[r²SCAN] Y8P4S3 (C2/m, No. 12): volume per atom = 23 Å3/atom
[r²SCAN] Ag2GeS3 (Cmc2_1, No. 36), (100) face: surface formation energy = 0.2 J m⁻²
[r²SCAN] Zr2AsS (R3m, No. 160), (01-15) face: surface formation energy = 0.8 J m⁻²
[r2SCAN+rVV10] Bi2SnLa4 (I-42d, No. 122): volume per atom = 34 Å3/atom
[r²SCAN] BaLi2I4 (I-42d, No. 122): volume per atom = 39 Å3/atom
[r²SCAN] Ga3CuTi5 (P6_3/mcm, No. 193): rms Fermi velocity = 2.03 10⁵ m/s, plasma energy along the a direction = 1.51 eV, plasma frequency along the b axis = 1.51 eV, plasma energy along the c direction = 3.14 eV
[r2SCAN, from the optical spectrum] Mg3Au2In (Pmc21): free-carrier plasma energy = 5.97 eV
[r²SCAN] InCu2BS4 (I-42m, No. 121): bulk modulus B0 = 95 GPa
[r2SCAN+rVV10] spinel cadmium indium sulfide, (311) face: surface formation energy = 0.7 J m⁻²
[r2SCAN0] calcium dialuminate (C2/c, No. 15): magnetization M = 0.0 Bohr magnetons per atom
[r²SCAN] MnFe4SiB2 (I4/mcm): density = 6.90 g/cm3, E_hull (compound itself excluded from the hull) = 31 meV per atom, crystal binding energy relative to isolated atoms = 5.15 eV/atom, total DOS at the Fermi energy = 0.49 per eV per atom
[r2SCAN, from the elastic constants] HfSi2O6 (C2/c, No. 15): longitudinal sound velocity vl (polycrystalline average) = 6.25 km s⁻¹, S-wave velocity VS of the polycrystalline aggregate = 3.58 km s⁻¹, ΘD (elastic) = 504 K
[r2SCAN's harmonic phonons, and in part a learned potential's expansion of a structure that it relaxed and DFT didn't] 2H-YCuO2 (P63/mmc): zero-point renormalization of the band gap (r2SCAN phonons) = -295 meV, band-gap shift ΔEg at 300 K from the static-lattice value, using r2SCAN phonons = -419 meV, band gap temperature coefficient near 300 K (r2SCAN phonons) = -0.621 meV/K
[HSE] CdCu2SiTe2S2 (C2, No. 5): largest principal value of the lattice thermal conductivity tensor at 300 K (HSE06, phonon BTE) = 3.65 W/mK
[G0W0@r2SCAN] Hf4SiN2 (Cmcm, No. 63): G0W0 electron lifetime at 2 eV = 8.4 fs, λ_IMFP of electrons at an energy of 2 eV (G0W0) = 3.1 nm, λ_IMFP of electrons at an energy of 5 eV (G0W0) = 0.7 nm, hot-hole lifetime at 2 eV (G0W0) = 5.7 fs, hole λ_inel (2 eV, G₀W₀) = 1.5 nm
[HSE] CdCu2SiSe2S2 (Pmn2_1, No. 31): formation energy = -0.6 eV/atom
[r²SCAN] CdLa2Ge3 (Pnma, No. 62): Δω = ω(compressed) − ω0 of the highest Raman-active mode at 1% linear compression = 8.89 cm^-1
[r2SCAN+rVV10] SnGa4Sb2Se (I-4, No. 82): formation energy = -0.2 eV/atom
[r²SCAN] Ti2VMo2 (R-3m) (remark: the magnetic order is undecided): magnetization M = 0.1 Bohr magnetons per atom
[PBE0] Dy4SrBaO8 (Pmc2_1, No. 26) (remark: 4f levels left out): computed band gap = 5.7 eV
[r2SCAN+rVV10] wurtz-kesterite SnZnLi2S4: shear modulus G = 20 GPa, Young modulus = 52 GPa
[HSE] spinel magnesium thiochromite: computed band gap = 2.4 eV
[r²SCAN] Mg2Ca2As2O (C2/m, No. 12): computed band gap = 1.6 eV
[HSE] CrVO4-type indium phosphate (remark: without LO-TO splitting): ω_max(Γ) = 1183 cm^-1
[rev-vdW-DF2] half-Heusler ScAuSn (F-43m): volume per atom = 23 Å3/atom [expt.: volume 22.04 Å³/atom (diffraction)]
[r2SCAN, without spin-orbit coupling, over all directions] In3Ga5O12 (Ia-3d): electron effective mass = 0.23 m₀
[r2SCAN's bands fitted to HSE06's (with spin-orbit coupling)] SnSrS3 (Pnma, No. 62): band gap used in the calculation (HSE06 with spin-orbit coupling) = 1.62 eV
[rev-vdW-DF2] ScBiS3 (R3c, No. 161): magnetization M = 0.0 Bohr magnetons per atom
[the bands' velocities (r2SCAN, with PBEsol's spin-orbit correction)] Ir2CaGe2 (I4/mmm, No. 139): bare plasma frequency from the r2SCAN functional, after any correction for spin-orbit effects = 4.17 eV
[r²SCAN] Ga4V2O9 (C2/m): shear modulus G = 58 GPa, Young modulus = 157 GPa
[r2SCAN+rVV10] Na2HgS2 (Pbca), (010) surface: surface formation energy = 0.4 J m⁻²
[r2SCAN+U] perovskite calcium manganite (Pnma, No. 62): phonon mean free path at 50% cumulative lattice thermal conductivity at 300 K (BTE, r2SCAN+U) = 40.5 nm, four-phonon contribution to the total scattering rate of heat-carrying phonons at 300 K (BTE, r2SCAN+U) = 7.0 %